DFT results

compound & space group & case & functional & remark & result & expt. \\
\hline
scheelite LuVO$_4$ & - & - & DFT-r2SCAN & - & ion-clamped dielectric constant (r²SCAN) 4.84 & - \\
cubic Zr$_3$V$_3$N & Fd$\bar{3}$m & - & DFT-r2SCAN & - & calculated electronic band gap 0.00 eV & - \\
hexagonal NaSrAs & P$\bar{6}$2m & - & DFT-r2SCAN & - & shear modulus of elasticity 29 GPa; Young's modulus of elasticity 69 GPa & - \\
AlGeO3 & P-31m & - & DFT-HSE06 & - & total magnetic moment per atom 0.00 μB per atom & - \\
trigonal Te & P3121 & - & r²SCAN+rVV10, quasi-harmonic to first order & - & (∂P/∂T)_V at 300 K (r2SCAN) 1.19 MPa/K; average Grüneisen parameter at 300 K from dispersion-corrected r2SCAN 1.01; average linear CTE at 300 K (r2SCAN) 19.8 ppm/°C & Grüneisen parameter 0.83 (trigonal, 298 K), linear thermal expansion coefficient 16.8 10⁻⁶/K (hexagonal, 293 K) \\
orthorhombic Y$_3$InTe$_2$ & Immm & - & Boltzmann equation in the hybrid HSE06 & without scattering by electrons; metallic, and in good metals electrons carry most of the heat; the lattice part leaves out scattering by electrons, so may be too high & max-to-min anisotropy ratio of the phonon thermal conductivity at 300 K from HSE06 BTE calculations 1.83; smallest eigenvalue of the HSE06 κ$_l$ tensor at 300 K 10.61 W/mK; average κ$_L$ at 300 K (HSE06, BTE) 13.62 W/mK & - \\
Y3Rh4Hg & R-3m & - & Meep, on r²SCAN & - & contrast for dense lines and spaces on the mask 93.5 %; mask-induced best-focus difference between two pitches 8.6 nm & - \\
Au4Cd10As & R3m & - & DFT-r2SCAN & - & volumetric mass density 10.41 g cm⁻³; formation energy with respect to competing phases 104 meV/atom; atomisation energy per atom 1.90 eV per atom; total DOS at the Fermi energy 0.28 per eV per atom & - \\
monoclinic Cu$_2$ZnSiTe$_2$S$_2$ & C2 & - & DFT-r2SCAN & - & ion-clamped dielectric constant (r²SCAN) 8.77 & - \\
monoclinic Cr$_2$F$_5$ & C2/c & - & DFT-HSE06 & - & calculated smallest direct gap 3.20 eV & - \\
tetragonal Zn$_2$TeS & P$\bar{4}$m2 & - & DFT-HSE06 & - & total magnetic moment per atom 0.00 μB per atom & - \\
monoclinic Si$_2$TeSe$_2$ & Cc & - & strained cells' stresses (r²SCAN+rVV10) & - & longitudinal elastic constant c$_l$ (input to AMSET) 19 GPa & - \\
Cu2HgSiSe3S & Cm & (110) surface & DFT-r2SCAN & - & specific surface energy 0.38 J/m² & - \\
Fe4Al3Si & I4/mmm & - & DFT-r2SCAN & - & shear modulus of elasticity 77 GPa; Young's modulus of elasticity 185 GPa & - \\
orthorhombic Y$_3$MgAl & Cmcm & - & DFT-PBEsol & - & shear modulus of elasticity 36 GPa; Young's modulus of elasticity 87 GPa & - \\
tetragonal AgHg$_2$InS$_4$ & I$\bar{4}$2m & - & DFT-r2SCAN & - & shear modulus of elasticity 15 GPa; Young's modulus of elasticity 40 GPa & - \\
tetragonal BeZnSi$_2$P$_4$ & I$\bar{4}$2m & wavelength: 940, thickness: 600, diameter: 5, bias: 1.2, gap: HSE06, bands: hse06 & AMSET (on HSE06's bands) & - & electron drift mobility in the photodiode 539.1 cm²/(V s); μ$_p$ in the photodiode 582.9 cm²/(V s) & - \\
monoclinic Sr$_2$ZnAsN & P2$_1$/m & temperature: 300 & DFT-r2SCAN & - & c-axis κ$_{lat}$ at 300 K from first-principles Boltzmann transport (r²SCAN) 2.62 W/mK & - \\
chalcopyrite BeGeP$_2$ & - & - & DFT-r2SCAN & - & ion-clamped dielectric constant (r²SCAN) 9.57 & - \\
monoclinic Ca$_2$SnIrO$_6$ & P2$_1$/c & - & DFT-r2SCAN & - & largest site-resolved magnetic moment 0.45 μB; magnetic polarization J 0.00 T; lowest energy among non-FM spin configurations, referenced to FM -8 meV per magnetic atom & - \\
orthorhombic Fe$_2$CoB$_2$ & Cmmm & (131) face & DFT-r2SCAN & - & specific surface energy 2.56 J/m² & - \\
monoclinic MgSbF$_5$ & P2$_1$/c & - & r²SCAN+rVV10 & - & calculated smallest direct gap 4.66 eV & - \\
monoclinic Pb$_4$Zr$_3$TiO$_{12}$ & Pm & - & r²SCANh & - & calculated electronic band gap 3.98 eV & - \\
TlTeI3 & P21/c & temperature: 900, bands: hse06, carriers: holes, doping: 19 & AMSET without the carriers' screening of phonons (r²SCAN's bands fitted to HSE06's, with spin-orbit coupling) & - & p-type Seebeck coefficient S (10¹⁹ cm⁻³, 900 K, AMSET) 497 uV/K; p-type PF_max (AMSET, 900 K) 1.4 μW/(cm K²); doping-optimised p-type AMSET power factor along the most favourable axis at 900 K 3.7 μW/(cm K²); p-type power factor anisotropy at 900 K (AMSET, best-axis peak over worst-axis value at the same doping) 37.8; maximum p-type thermoelectric figure of merit at 900 K (assumed κ$_L$) 0.12 & - \\
tetragonal ZnIn$_2$SnP$_4$ & I$\bar{4}$2m & - & r²SCAN+rVV10 & - & formation energy from the elements -0.30 eV per atom & - \\
trigonal Ta$_3$W$_2$Mo$_4$ & P$\bar{3}$m1 & - & r²SCAN+rVV10 & - & mean atomic volume 16.2 Å^3/atom & - \\
tetragonal HfCuGe$_2$ & P4/nmm & - & DFT-r2SCAN & - & bulk modulus B 131 GPa & - \\
Cu2CdGeTe2S2 & Pmn21 & temperature: 600, bands: hse06, doping: 19 & Boltzmann transport at a constant relaxation time (r²SCAN's bands fitted to HSE06's, with spin-orbit coupling) & - & Seebeck coefficient at 600 K and a hole concentration of 10¹⁹ cm⁻³ in the constant relaxation time approximation 386 uV/K; conductivity mass of holes (p = 10¹⁹ cm⁻³, T = 600 K) 0.90 m_e; N$_v$*K* for 10¹⁹ holes/cm³ at T = 600 K 1.2; maximum p-type power factor at 600 K (τ = 10 fs) 16.5 μW/(cm K²); p-type PF_max (best axis, 600 K, τ = 10 fs) 19.9 μW/(cm K²); p-type power factor anisotropy at 600 K (best-axis peak over worst-axis value at the same doping) 1.6 & - \\
TaMoN & P4/nmm & - & DFT-r2SCAN & - & phonon-limited resistivity along the most conductive direction at 300 K 8.80 μΩ-cm & - \\
Hf2TaSi2 & P4/mbm & element: Hf & r²SCAN, harmonic & - & 1D u$_{rms}$(Hf) at 298 K (r2SCAN) 0.056 angstrom & - \\
tetragonal MnGa$_2$Se$_4$ & I$\bar{4}$ & - & DFT-HSE06 & - & calculated smallest direct gap 2.76 eV; calculated band gap with SOC 2.70 eV & band gap 2.67 eV (defective chalcopyrite, single crystal, 0 K, temperature-dependent optical absorption) \\
Ag2ZnSnS4 & I-42m & - & a photodiode's simulation (drift-diffusion, with HSE06's gap and carriers and r²SCAN's spectrum) & - & bandwidth × quantum efficiency 0.00 GHz; quantum efficiency at a wavelength of 980 nm 0.00 % & - \\